PtMnTe2 (Pmma) by GGA-PBEsol -> E_f -0.1 eV atom⁻¹
Ti4CN (I-4m2) by r²SCAN -> density of states N(E) averaged over approximately EF ± 0.4 eV 0.498 states/eV per atom
TiSe2, sheet by HSE -> calculated minimum direct band gap 1.698 eV
In2Li4SbAs (P4/mmm), periodic 1/1 multilayer by PET-OMAD-S (machine-learned potential) (remark: doubtful: it relaxed to a cell whose proportions differ from the given one's by over 8%) -> incompressibility 39 GPa
ZnBiHf (P4/mmm), periodic 1/1 multilayer by r²SCAN -> cell volume per atom 23 Å³/atom
CdPb3Se4 (C2/m) by DFT-LDA -> calculated band-gap energy 0.5 eV
CdMnAsI (P3m1) by GGA-PBE -> cell volume per atom 25 Å³/atom
LaTeBr (Pnma) by HSE -> calculated band-gap energy 1.4 eV
MoTe2, sheet, two layers, turned 180°, Te over Mo by GGA-PBE -> ionization potential (IP) 4.8 eV
BiInSeTe2, sheet, two layers, parallel, Te over In by PET-OMAD-S+D3(BJ) (machine-learned potential) -> interlayer binding energy Eb of the two sheets 0.660 J/m^2
La2BiO2 (I4/mmm) by r²SCAN -> lattice parameter a 4.074 Å, unit-cell parameter c 14.22 Å, crystallographic density Dx 7.301 g/cm^3, mean nearest-neighbor separation 2.639 Å, average bond length from Bi to its 20 closest atoms 3.939 Å; vs lab value: a = 4.084 Å (powder)
CoIrRu (P3m1) by DFT-LDA -> cell volume per atom 13 Å³/atom
Hf2MoWN4 (P-6m2), 1 + 1 superlattice by PET-MAD-S 1.6 (machine-learned potential) -> incompressibility 259 GPa
GaAlIn2P2As2 (Pm), periodic 1/1 multilayer by DFT-LDA -> cell volume per atom 24 Å³/atom
TaVO4 (I-4m2) by GGA-PBE -> density of states N(E) averaged over approximately EF ± 0.4 eV 0.415 states/eV per atom, DOS spin polarization near EF 90.63 %, highest spin magnetic moment among all atomic sites 2.053 μB
TaNbC2 (P-3m1) by SevenNet-0 (machine-learned potential) -> E_f -0.5 eV atom⁻¹